1. Ag7Si2 (P-3m1): PET-OMat-S (machine-learned potential) V/N 17.3 Å^3/atom
2. Sc8Pt4Cu2ZnCd (P2/m), -2.4% biaxial strain in the (001) plane: DFT-PBEsol V/N 17.2 Å^3/atom
3. CdSr2GeN (P21/m, no. 11), under biaxial strain of -2% in the (001) plane: DFT-r2SCAN V/N 24.4 Å^3/atom
4. Ga2Pt4ZrMg (Amm2, no. 38), under biaxial strain of +3% in the (001) plane: PET-OMAD-S (machine-learned potential) V/N 16.5 Å^3/atom
5. NbMo7 (P4/mmm), at 5 GPa: MACE-MPA-0 (machine-learned potential) V/N 15.7 Å^3/atom
6. SnPb4S3Se2 (I4/mmm, no. 139), +2% uniaxial strain parallel to [110]: DFT-r2SCAN V/N 27.9 Å^3/atom
7. NbHf2Se6 (C2/m, no. 12): r2SCAN+D3(BJ) V/N 24.4 Å^3/atom
8. Sn2GeSe6 (P-3m1, no. 164): rev-vdW-DF2 V/N 25.0 Å^3/atom
9. SnHfTe4 (P-3m1, no. 164), 8 GPa: rev-vdW-DF2 V/N 26.4 Å^3/atom
10. Cu2AuGeTe4 (Ama2, no. 40): SevenNet-0 (machine-learned potential) V/N 28.2 Å^3/atom
11. A15 AuZr3 (Pm-3n, no. 223), under biaxial strain of -2% in the (110) plane: DFT-PBEsol V/N 19.8 Å^3/atom [measured: unstrained AuZr3 (Pm-3n): volume 20.64 Å³/atom (diffraction)]
12. VTaNb2Ge2 (Immm, no. 71): r2SCAN+SOC V/N 16.2 Å^3/atom
13. IrLa4O7 (C2/m, no. 12), 4 GPa: DFT-PBEsol V/N 14.6 Å^3/atom
14. CuCo (Amm2, no. 38): PET-OMat-S (machine-learned potential) V/N 11.3 Å^3/atom
15. NbTi (Pmm2, no. 25): DFT-HSE06 (remark: doubtful: it relaxed to a cell whose proportions differ from the given one's by over 8%) V/N 17.6 Å^3/atom
16. CrCoLi2O4 (C2/m, no. 12), +1% uniaxial strain parallel to [001]: DFT-PBEsol V/N 8.2 Å^3/atom
17. Ni3CoPd2Ir2Si4 (Fmm2, no. 42), chemically ordered, C2: DFT-PBEsol V/N 12.2 Å^3/atom
18. MnPt (P4/mmm, no. 123), +0.75% uniaxial strain parallel to [100]: DFT-PBEsol V/N 14.0 Å^3/atom [measured: unstrained MnPt (P4/mmm): volume 13.79 Å³/atom (diffraction)]
19. MoTa2S2Se4 (P3m1, no. 156): vdW-DF2 V/N 23.9 Å^3/atom
20. hematophanite (Fe3Pb4O8Cl): DFT-PBEsol V/N 14.1 Å^3/atom [measured: Fe3Pb4O8Cl (P4mm): volume 14.70 Å³/atom (diffraction)]
21. BiYLa2O4Te2 (Amm2, no. 38), -3% uniaxial strain parallel to [010]: MACE-MPA-0 (machine-learned potential) V/N 21.0 Å^3/atom
22. C16H4Cl4N4 (P-1, no. 2), under biaxial strain of -0.5% in the (010) plane: r2SCAN+D3(BJ) V/N 12.5 Å^3/atom [measured: unstrained C16H4Cl4N4 (P-1): volume 12.89 Å³/atom (296 K, diffraction)]
23. Ti4AgAl5 (P4/mmm), +1.6% uniaxial strain along [001]: DFT-PBEsol V/N 15.9 Å^3/atom
24. iron antimonate (I41md, no. 109), under biaxial strain of +2.4% in the (001) plane: DFT-r2SCAN V/N 11.4 Å^3/atom
25. NiRhSr2Si2 (P-4m2, no. 115): DFT-r2SCAN V/N 24.0 Å^3/atom
26. CdCu2SiS4 (Aem2, no. 39): PET-OMat-S (machine-learned potential) V/N 20.0 Å^3/atom [measured: CdCu2SiS4 (Pmn21): volume 19.24 Å³/atom (diffraction)]
27. W4S4Te3Se (Cm, no. 8), -0.8% uniaxial strain parallel to [010]: PET-MAD-S 1.6+D3(BJ) (machine-learned potential) V/N 20.8 Å^3/atom
28. LiPt8 (I4/mmm, no. 139): DFT-PBEsol V/N 14.6 Å^3/atom
29. Cs3SO4Cl (P-43m, no. 215): DFT-PBEsol V/N 27.4 Å^3/atom
30. Co5Al4Sn (P4/mmm): DFT-r2SCAN V/N 12.0 Å^3/atom
31. Ti2ZrRuN4 (P-6m2), at 3 GPa: DFT-r2SCAN V/N 10.4 Å^3/atom
32. Sb2Se3S (Cm, no. 8): HSE06+D3 V/N 26.8 Å^3/atom